We ran r2SCAN on high quartz (SiO2) and found that its atomic volume is 14 Å^3/atom. Experiment gives it a volume of 13.23 Å³/atom (diffraction).
When BaFe2HfO6 in P4/mmm is calculated with CHGNet 0.3.0 (machine-learned potential), the atomic volume is 12 Å^3/atom.
We ran MACE-MPA-0 (machine-learned potential) on ordered In0.5GaAl0.5O3 in R3 (-4.5% biaxial strain parallel to (0001)) and found that its atomic volume is 10 Å^3/atom.
We ran PBE on hcp Cu and found that its atomic volume is 12 Å^3/atom. Measurements on Cu (Fm-3m) find a volume of 11.83 Å³/atom (diffraction).
We ran PBE on B8 FeO in P63/mmc (+4.5% uniaxial strain along [11-20]) and found that its atomic volume is 10 Å^3/atom. Experiment gives unstrained FeO (R-3m) a volume of 10.07 Å³/atom (8 K, diffraction).
We ran PBEsol on MoP2 in C2/m and found that its atomic volume is 14 Å^3/atom.
When GaBN2 in P3m1 is calculated with PET-OMat-S (machine-learned potential), the atomic volume is 9 Å^3/atom.
When ordered In0.75Ga0.25P in Amm2 (+0.75% biaxial strain parallel to (001)) is calculated with LDA, the atomic volume is 24 Å^3/atom.